TiSi (Cmmm), Ni substituting for Si, 1 in 16 by DFT (PBEsol) -> mean density of states in a window of roughly ±0.4 eV centred on EF 0.624 states/eV per atom
SrY2B2O7 (R32, rhombohedral) by revTPSS (remark: doubtful: it includes the strain energy of another functional's geometry) -> enthalpy of formation -2.93 eV atom⁻¹
lonsdaleite Ge, substitutional nitrogen (N(Ge)), 6.25% N-doped, under -2% (0001) epitaxial strain by DFT (PBE) -> lattice parameter a 3.983 angstrom, lattice constant c 6.510 angstrom, average bond length at the dopant site (4 nearest neighbors) 2.170 angstrom, relative change in volume per atom -3.396 %
Al2SbAs (P-4m2) by DFT (LDA) -> ω_max(Γ) of the simulation cell 376.2 cm⁻¹, mixing enthalpy with respect to F-43m AlAs and F-43m AlSb 33.11 meV atom⁻¹
rock-salt ScN, (1 1 0) surface plane, 4.7 Å thick film by DFT (PBEsol) -> mean density of states in a window of roughly ±0.2 eV centred on EF 0.270 states/eV per atom
Sn2GeSSe5 (Cm, monoclinic), isolated sheet, 1 ML by r2SCAN+D3(BJ) (remark: doubtful) -> electron affinity χ 5.49 eV
fcc Cu, (0 0 1) surface plane, 14.3 Å thick film by CHGNet 0.3.0 (machine-learned potential) -> surface formation energy 1.02 J m⁻²; vs expt.: Cu (Fm-3m): mean surface energy 1.78 J/m²
TiSnS4 (P2/m, monoclinic) by PBE+D3(BJ) -> enthalpy of formation -0.89 eV atom⁻¹
Mg3ZnS4 (P4/mmm, tetragonal) by DFT (LDA) -> lattice parameter a 3.603 angstrom, lattice constant c 10.18 angstrom, crystal density 3.348 g/cm3, average nearest-neighbor distance 2.519 angstrom, shortest interatomic distance d_min 2.500 angstrom
zinc-blende AlP, (1 1 0) surface plane, 9.7 Å thick film by hybrid DFT (HSE06) -> electron affinity χ 4.60 eV
Mg3ZnO4 (Cmmm), Au substituting for Zn, 1 in 4 by DFT (PBEsol) -> net spin magnetisation per cell 0.998 Bohr magnetons, largest local spin magnetic moment μ_spin 0.490 Bohr magnetons
ZrSiTe (P4/nmm, tetragonal), neutral silicon-site vacancy (V(Si)), 24-atom supercell, elemental reference states by DFT (PBEsol) -> formation enthalpy 2.56 eV
alpha-GeSe, isolated sheet, 1 ML by DFT (LDA) -> E_vac − E_VBM 4.77 eV; vs expt.: GeSe (orthorhombic layered, Pnma): ionisation energy 5.48 eV (XPS)
Ga2TeSe (P63mc, hexagonal), isolated sheet, 2-layer stack by DFT (LDA) -> energy of cleavage 0.16 J m⁻²
TaMo2ReS8 (Pmm2), neutral Ta-on-Mo antisite (site 2 of 2), 24-atom cell, from the pure elements by rev-vdW-DF2 -> formation enthalpy -0.44 eV
YCBr (C2/m, monoclinic), isolated sheet, 1 ML by PBE+D3(BJ) -> enthalpy of formation -1.25 eV atom⁻¹